With revPBE, we obtain for tetragonal zirconium(IV) oxide (-3.6% biaxial (110) strain at constant perpendicular cell length) an average electron effective mass of 0.76 m_0.

With PET-OMAD-S (machine-learned potential), we obtain for ordered Ga0.25Al0.75As (No. 9) a mean atomic volume of 22.9 A^3/atom.

Calculations on VCr2AlO6 (R3) with PBE (remark: not the ground state) yield a lowest ω_opt(Γ) (< 0 if imaginary) of 232.7 cm^-1.

With HSE06@PBE, we obtain for hexagonal lanthanum sesquioxide (at 3 GPa) a calculated smallest direct gap of 5.876 eV. In the lab, La2O3 (C-form, Ia-3) shows an optical gap of 5.6 eV (film, onset of strong absorption, UV absorption edge).

With PBE0, we obtain for ruthenium diselenide (RuSe2) (No. 58) (uniaxial strain ε = -2.4% along [010]) a calculated smallest direct gap of 2.646 eV.

Calculations on Si6TaTiV (No. 3) with r2SCAN yield a unit cell dimension a of 4.662 Å, a cell length b of 6.479 Å, a c lattice constant of 4.687 Å, a ρ of 6.050 g cm⁻³, an avg. NN distance rNN of 2.515 Å and a conventional-cell β of 119.7 °.

Calculations on ordered W0.5Mo0.5SSe (No. 160) (at 1 GPa) with GFN1-xTB (tight binding) yield a calculated band gap of 1.02 eV. Experimentally, W0.5Mo0.5SSe (alloy, P63/mmc) has an optical gap of 1.74 eV (nanostructure, UV-Vis absorbance).

Calculations on TiNbRu2 (P4/mmm) (+2% biaxial strain in the (001) plane) with PBEsol yield a mean atomic volume of 15.1 A^3/atom.

With r²SCAN+D3(BJ)-ATM, we obtain for In5PAs4 (I-4) (-2% biaxial strain in the (001) plane) a calculated band gap of 0.35 eV.

Calculations on hafnium(IV) sulfide (HfS2) (No. 225) with PBE yield an enthalpy of formation of -1.32 eV atom⁻¹.

With MACE-MPA-0+D3(BJ) (machine-learned potential), we obtain for matlockite-type bismuth(III) oxychloride (uniaxial strain ε = +1% along [001]) a strain-induced change in total energy of 0.216 meV/atom and a uniaxial stress (tension positive) of 0.363 GPa.

With PBE, we obtain for Nb2VN3 (P-6m2) a density of electronic states g(E) within roughly 0.2 eV on either side of the Fermi level of 0.145 states/eV per atom.

With HSEsol, we obtain for hafnium germanate (HfGeO4) (No. 113) a calculated smallest direct gap of 4.275 eV.

With GFN1-xTB (tight binding), we obtain for an atomically thin sheet of NbS2Se2W (uniaxial Δa/a0 = -0.5%, with a the shortest lattice vector) a density of electronic states g(E) within roughly 0.2 eV on either side of the Fermi level of 0.737 states/eV per atom, a strain-induced change in total energy of 0.122 meV/atom and a uniaxial stress (tension positive) of -0.367 N/m.

Calculations on fluorite-type tin(IV) oxide (using the ZrO2 cell parameters) with LAK yield a calculated band gap of 0.79 eV. In the lab, SnO2 (P42/mnm) shows a band gap of 3.5 eV (n-type electrode).

With SCAN, we obtain for ordered Sn0.25Ge0.25Si0.5O2 (No. 47) (uniaxial strain ε = +0.5% along [010]) a calculated smallest direct gap of 2.921 eV.